DFT results

[PBE0@PBE] W₃MoS₈ [#187], (0001) biaxial strain, ε∥ = -4.5%, ε⊥ = 0: computed minimum direct energy gap = 3.272 eV; vs experimental value: Mo0.25W0.75S2 (alloy, P63/mmc): optical gap = 1.9 eV (1 layer, reflectance contrast at room temperature)
[PET-OMAD-S (machine-learned potential)] BaAlBO₃F₂ [#190], biaxially strained by -1.5% in the (0001) plane: energy relative to the unstrained structure = 3.398 meV/atom, mean in-plane stress σ∥ (positive = tensile) = -3.127 GPa
[DFT-PBEsol] MnFeAs [#129]: cell length a = 3.657 Å, c = 5.769 Å, density = 7.995 g/cc, mean distance to the closest neighbouring atom = 2.365 Å; vs experimental value: a = 3.735, c = 6.035 Å (Cu2Sb type)
[TASK] MgCN2 [R-3m]: average electron effective mass = 1.06 m_e